We ran PET-MAD-S 1.6 (machine-learned potential) on Zn2CdGa2GeO8 (space group Cm) (uniaxial strain ∥ [010]: -0.5%) and found that its volume is 11.1 Å³/atom.

When In3GaSe3S (space group P3m1) (-1.5% isotropic strain within the (0001) plane) is calculated with revPBE+D3(BJ), the calculated energy band gap is 0.83 eV.

We ran PBEsol on Ti2CO (space group R-3m) (+2% isotropic strain within the (11-20) plane) and found that its length of lattice vector a is 3.042 Å, its lattice parameter c is 15.32 Å, its volumetric mass density is 5.106 g/cm3, its mean distance to the closest neighbouring atom is 2.119 Å, its minimum first-shell distance around C is 2.087 Å and its largest C–ligand distance in the first coordination shell is 2.106 Å.

We ran vdW-DF-C09 on Ba2TiSnO6 (space group Fm-3m) and found that its volume is 13.5 Å³/atom.

We ran r2SCAN on GaAlAsP (space group I212121) and found that its calculated energy band gap is 1.79 eV.

When Pt2SSe3 (space group Cm) (+0.8% isotropic strain within the (100) plane) is calculated with PBE+D3(BJ), the length of lattice vector a is 11.47 Å, the b lattice parameter is 3.753 Å, the lattice parameter c is 6.500 Å, the volumetric mass density is 9.488 g/cm3, the mean distance to the closest neighbouring atom is 2.476 Å and the minimum first-shell distance around S is 2.425 Å.

When bcc Fe (space group Im-3m) is calculated with WC, the near-Fermi-level density of states (DOS, window half-width ≈ 0.2 eV) is 0.945 states/eV per atom, the Fermi velocity averaged over the Fermi surface is 4.251 10⁵ m/s, the spin polarization near the Fermi level is 42.82 % and the highest spin magnetic moment among all atomic sites is 2.099 μ_B. Measurements on it find an ordered moment of 2.18 μB (for Fe, spin moment, 3d plus 4s, neutron diffraction).

We ran PBEsol on a two-dimensional crystal of PbPS3 (both in-plane lattice constants changed by +1%) and found that its calculated minimum direct band gap is 1.875 eV.

We ran PBEsol on Ga2AlAsSb2 (space group P3m1) and found that its formation energy from the elements is -0.19 eV per atom.

We ran PET-OMat-S (machine-learned potential) on MgGeN2 (space group P3m1) and found that its elastic stiffness constant C44 is 57.30 GPa.

When skutterudite LaOs4Sb12 (8 GPa) is calculated with r2SCAN+SOC, the volume is 22.7 Å³/atom.

We ran PET-OMat-S (machine-learned potential) on TiMoSi (space group P-62m) and found that its formation energy from the elements is -0.60 eV per atom.

We ran r2SCAN on WC-type HfN and found that its density of states at the Fermi level is 0.867 states/eV per atom and its Fermi velocity averaged over the Fermi surface is 3.194 10⁵ m/s.

When rutile NiF2 (uniaxial strain ∥ [110]: +1.6%) is calculated with PET-OMat-S (machine-learned potential), the volume is 11.6 Å³/atom. When unstrained NiF2 (P42/mnm) is measured, the volume is 11.12 Å³/atom (diffraction).

When TiCoGeSi3 (space group C2) is calculated with SevenNet-l3i5 (machine-learned potential), the shear modulus (VRH average) is 34.04 GPa and the Hill-averaged Young's modulus is 94.66 GPa.

We ran WC on a two-dimensional crystal of TaWS4 and found that its near-Fermi-level density of states (DOS, window half-width ≈ 0.2 eV) is 0.402 states/eV per atom.

We ran PBEsol on Hf2Zr2N3 (space group R3m) and found that its volume is 13.2 Å³/atom.

When NbMo2S3Se3 (space group P3m1) is calculated with r2SCAN+D3(BJ), the near-Fermi-level density of states (DOS, window half-width ≈ 0.2 eV) is 0.280 states/eV per atom.

When KBiTi2O6 (space group Amm2) is calculated with PBE, the formation energy from the elements is -2.45 eV per atom.

When Ti2CN (space group P4/mmm) (uniaxial strain ∥ [100]: -1.6%) is calculated with PBEsol, the volume is 9.5 Å³/atom.

When InGaAlN3 (space group P3m1) (uniaxial [11-20] strain of +3.6%, laterally clamped) is calculated with PBEsol, the directional harmonic mean hole mass ⟨1/mh*⟩⁻¹ is 0.518 m_0, the strain-induced change in total energy is 13.13 meV/atom and the σ (uniaxial, tension positive) is 9.377 GPa.

We ran GFN1-xTB (tight binding) on SnGe (space group P63/mmc) (remark: doubtful: it relaxed to a cell whose proportions differ from the given one's by over 8%) and found that its volume is 21.3 Å³/atom.

We ran CHGNet 0.3.0 (machine-learned potential) on Sr3CoIrO6 (space group R-3c) (+1.5% isotropic strain within the (0001) plane) and found that its strain-induced change in total energy is 2.853 meV/atom and its mean in-plane stress (negative in compression) is 2.096 GPa.

When RhAg4 (space group I4/m) is calculated with PBEsol, the formation energy from the elements is 0.16 eV per atom.